First-principles data

BaC2 (space group C2/c), substitutional yttrium impurity at the barium site (Y(Ba)), 1 of 8 replaced; DFT-r2SCAN; unit-cell edge length a 7.486 Å; lattice constant b 4.760 Å; c-axis length 7.796 Å; mean distance between the dopant and its 8 nearest neighbours 2.743 Å; ΔV_atom/V_atom -5.979 %
LaZnPO (space group P4/nmm); DFT-HSE06; unit-cell edge length a 4.033 Å; c-axis length 8.954 Å; density 5.730 g/cm^3; mean nearest-neighbour distance 2.425 Å; shortest interatomic distance d_min 2.361 Å; vs experimental value: a = 4.042, c = 8.906 Å (tetragonal, isostructural with LaFePO, 300 K, powder XRD)
MgLaAgIn (space group F-43m), substitutional lead impurity at the indium site (Pb(In)), 1 of 8 replaced; DFT-r2SCAN; unit-cell edge length a 7.378 Å; mean distance between the dopant and its 8 nearest neighbours 3.216 Å; ΔV_atom/V_atom 0.474 %
ThSnI6 (space group P-31c), substitutional zirconium impurity at the thorium site (Zr(Th)), 1 of 4 replaced; DFT-r2SCAN; unit-cell edge length a 7.635 Å; c-axis length 14.04 Å; mean distance between the dopant and its 6 nearest neighbours 2.879 Å; ΔV_atom/V_atom -2.245 %
CdBi2 (space group I4122), substitutional silver impurity at the cadmium site (Ag(Cd)), 1 of 8 replaced; DFT-r2SCAN; unit-cell edge length a 8.869 Å; c-axis length 5.254 Å; mean distance between the dopant and its 4 nearest neighbours 2.897 Å; ΔV_atom/V_atom -1.589 %
Sr2NH (space group R-3m); DFT-HSE06; unit-cell edge length a 3.799 Å; c-axis length 18.98 Å
Bi3SbTe6 (space group P21/m), substitutional tin impurity at the bismuth site (Sn(Bi)) (site 2 of 3), 1 of 12 replaced; DFT-r2SCAN; unit-cell edge length a 13.16 Å; lattice constant b 4.368 Å; c-axis length 13.55 Å; mean distance between the dopant and its 6 nearest neighbours 3.111 Å; ΔV_atom/V_atom -0.904 %
HfSn4Se10 (space group C2/m), substitutional arsenic impurity at the selenium site (As(Se)) (site 4 of 5), 1 of 20 replaced; r2SCAN+D3(BJ); unit-cell edge length a 13.73 Å; lattice constant b 3.816 Å; c-axis length 14.80 Å; mean distance between the dopant and its 3 nearest neighbours 2.699 Å; ΔV_atom/V_atom -1.629 %
Pt2CoNiGa2 (space group P-1); DFT-r2SCAN; unit-cell edge length a 3.806 Å; lattice constant b 4.564 Å; c-axis length 5.271 Å; density 13.32 g/cm^3; mean nearest-neighbour distance 2.571 Å; mean interatomic distance between nickel and its 12 nearest neighbouring atoms 2.675 Å
Al3B4N7 (space group R3m), substitutional carbon impurity at the nitrogen site (C(N)) (site 2 of 7), x_C = 14.3%; DFT-r2SCAN; unit-cell edge length a 2.834 Å; c-axis length 49.16 Å; mean distance between the dopant and its 4 nearest neighbours 1.936 Å; ΔV_atom/V_atom 3.726 %
PtN2 (space group Pa-3), Al substituting for Pt, 1 in 16; DFT-r2SCAN; unit-cell edge length a 4.816 Å; mean distance between the dopant and its 6 nearest neighbours 2.046 Å; ΔV_atom/V_atom -0.282 %
cotunnite-type EuCl2; DFT-PBEsol; unit-cell edge length a 7.362 Å; lattice constant b 4.401 Å; c-axis length 8.831 Å; density 5.174 g/cm^3; mean nearest-neighbour distance 2.899 Å; shortest interatomic distance d_min 2.858 Å; vs experimental value: a = 7.526 Å (powder XRD, on the paper's own axes), density = 4.9 g/cm³ (PbCl2 type, 298 K, X-ray diffraction)